Simulation summary

crystal, space group, functional, aggregate compressional wave velocity VP [km/s], vt (polycrystal) [km/s], Debye temperature from elastic constants [K], experimental value
MgCdZn4Se2Te4, C222, DFT (PBEsol), 3.759, 1.905, 210.0, -
Mn5Ga, Cmmm, DFT (PBEsol), 6.476, 3.434, 512.0, -
Al2Ga2SiO8, C2/m, DFT (PBEsol), 8.360, 4.711, 725.8, -
MgTiAuAg, F-43m, EAM (force field), 4.103, 1.624, 207.6, -
YInSc2Al2N6, Cm, DFT (PBEsol), 8.230, 4.802, 712.7, -
Y3ScAg6, Amm2, DFT (PBEsol), 3.989, 1.899, 231.1, -
Y6Zn3AlGa2, Immm, DFT (PBEsol), 4.748, 2.749, 324.1, -
Au3CuAg2, C2/m, r2SCAN meta-GGA, 3.419, 1.343, 178.0, -
LiAlSi, F-43m, AM05, 8.428, 5.321, 673.9, -
CaMgIn2, Fm-3m, DFT-LDA, 3.791, 2.020, 234.7, -
C15 TaV2, Fd-3m, PET-OMAD-S (machine-learned potential), 4.762, 2.127, 292.4, "Debye temperature 295 K (polycrystal, from elastic constants, resonant ultrasound spectroscopy)"
MnPd5, Cmmm, DFT (PBEsol), 4.946, 2.428, 333.8, -
MgPdZn, Amm2, DFT (PBEsol), 4.780, 2.526, 340.2, -
Pt6SnSb, Fm-3m, PET-OMat-S (machine-learned potential), 3.627, 1.412, 185.8, -
NaMgSb, F-43m, PET-OMat-S (machine-learned potential), 4.086, 2.327, 252.1, -
CaPdAg4, F-43m, SevenNet-l3i5 (machine-learned potential), 3.640, 1.774, 219.2, -
Rb2Zn2OSeS, Cm, DFT (PBEsol), 3.588, 2.081, 243.6, -
Hf3Ag2AuZn6, Immm, r2SCAN meta-GGA, 3.898, 1.801, 238.3, -
Ti2W2Co2CuPt, Fmmm, DFT (PBEsol), 5.279, 2.670, 374.9, -
Hf2Zr2CN, Cmmm, DFT (PBEsol), 5.733, 3.238, 426.9, -
Rb2NbMnF6, Fm-3m, MACE-MPA-0 (machine-learned potential), 4.881, 2.177, 282.3, -
CaAu4Sb, F-43m, PET-OMat-S (machine-learned potential), 3.121, 1.326, 160.8, -
Zn4SnGeO8, F-43m, PET-MAD-S 1.6 (machine-learned potential), 6.297, 3.029, 457.0, -
Al6PAs5, C222, DFT (PBEsol), 6.066, 3.401, 399.2, -